{"formula": "B2 TiPt", "experiment": "volume 16.26 Å³/atom (diffraction)", "xc": "r²SCAN", "volume [Å³/atom]": 15.8}
{"formula": "Cs₂PtCl₃F₃", "sg": "R3m, no. 160", "xc": "r2SCAN+rVV10", "highest vibration at Γ, without the longitudinal shift [cm⁻¹]": 533, "frequency of the strongest infrared line [cm⁻¹]": 525, "share of the strongest infrared line in the strength of all [%]": 42, "strength of the strongest infrared line [km/mol per formula unit]": 337, "strength per volume of all the infrared lines [km/mol per Å³]": 3.48}